Computed values

Formula  Space group  Case  Method  Result  experimental value
ilmenite-type ZnSiO3  No. 148  -2.25% uniaxial strain along [1-100]  r²SCAN  volume 9 Å³ per atom  unstrained ZnSiO3 (C2/c): volume 11.05 Å³/atom (diffraction)
Ti2CrFe  No. 225  -  GGA-PBEsol  energy of formation -0.2 eV per atom  -